Y2Pd4Zn3 in #64 by DFT-r2SCAN → mean atomic volume 17.5 Å^3/atom
Ruddlesden-Popper Sr2HfO4 in I4/mmm by DFT-r2SCAN → enthalpy of formation -3.43 eV per atom
Eu2MgGa3 in #8 by DFT-HSE06 → enthalpy of formation -0.44 eV per atom
ThNF in R-3m by r²SCAN+rVV10 → calculated bandgap energy 2.56 eV [experimental value: band gap = 3.0 eV (approximate experimental value)]
V6FeAl in #200, double counting: fixed, kelvin: 600 by r²SCAN+DMFT at 600 K with a fixed double counting, paramagnetic → DMFT-calculated electronic gap of the paramagnet 0.0 eV, m*/m_DFT from DMFT 1.23, Sommerfeld coefficient γ per formula unit from DMFT 16.7 mJ/(mol K²), largest long-lived local moment of the paramagnet along a single axis from dynamical mean-field theory 0.16 μ_B, max. local √⟨m_z²⟩ (DMFT) 1.85 μ_B
TmNiGe3 in Cmmm, (131) surface, no spin by DFT-r2SCAN → surface energy per unit area 1.07 J/m^2
CuPt-ordered Ga2AsP, (11-20) facet by DFT-r2SCAN → IP 5.31 eV
CuBe8Ge4Si3P16 in #82 by DFT-r2SCAN → calculated bandgap energy 0.00 eV
α-Ta3P, (120) facet by DFT-r2SCAN → surface energy per unit area 2.61 J/m^2
Co3Sn4 in #12 by DFT-r2SCAN → D_calc 8.62 g/cm3, formation energy with respect to competing phases 70 meV per atom, cohesive energy per atom 3.82 eV per atom, electronic density of states at the Fermi level N(EF) 0.49 per eV per atom
NaCu15P16N32 in I-4 by r²SCANh → calculated bandgap energy 3.04 eV
Hf5ZrC6 in #12 by DFT-r2SCAN → D_calc 11.61 g/cm3, formation energy with respect to competing phases 2 meV per atom, cohesive energy per atom 8.00 eV per atom, electronic density of states at the Fermi level N(EF) 0.12 per eV per atom
Zr4Pd2N in #227, (111) facet by the study of adsorption in HSE06 (starting from r²SCAN's structures) → E_ads of CO (HSE06) -3.24 eV
K3OCl in Pnma by r²SCAN+rVV10 → D_calc 2.14 g/cm3, formation energy with respect to competing phases 24 meV per atom, cohesive energy per atom 3.01 eV per atom
zinc-blende GaAs by r²SCAN+rVV10 → D_calc 5.33 g/cm3, formation energy with respect to competing phases -437 meV per atom, cohesive energy per atom 3.48 eV per atom [experimental value: density = 5.316 g/cm³ (zincblende, 300 K), cohesive energy = 3.17 eV per atom]
CeCuAl in #189 by DFT-r2SCAN → D_calc 6.33 g/cm3, formation energy with respect to competing phases 8 meV per atom, cohesive energy per atom 4.18 eV per atom, electronic density of states at the Fermi level N(EF) 1.07 per eV per atom
Sc2CoSn6 in Cmmm by DFT-r2SCAN → bulk modulus 75 GPa
Fe4Co in I4/mmm by OFR2 → D_calc 8.41 g/cm3, electronic density of states at the Fermi level N(EF) 0.51 per eV per atom
KRh4As12 in Im-3 by r²SCAN+rVV10 → mean atomic volume 18.4 Å^3/atom
KN3O4 in P21/c by DFT-r2SCAN → D_calc 2.24 g/cm3, formation energy with respect to competing phases 251 meV per atom, cohesive energy per atom 3.77 eV per atom [experimental value: density = 2.171 g/cm³]
Bi2SeS5 in #63, (110) facet by r²SCAN+rVV10 → surface energy per unit area 0.16 J/m^2
NaHf2N3 in #63, (001) facet by DFT-r2SCAN → IP 4.30 eV
LN-type ZnSnO3 by an optimally tuned hybrid with spin-orbit coupling → calculated bandgap energy 3.80 eV [experimental value: band gap = 3.4 eV]
ZnO in F-43m by DFT-HSE06 → calculated bandgap energy 2.41 eV [experimental value: band gap = 3.27 eV (zinc blende)]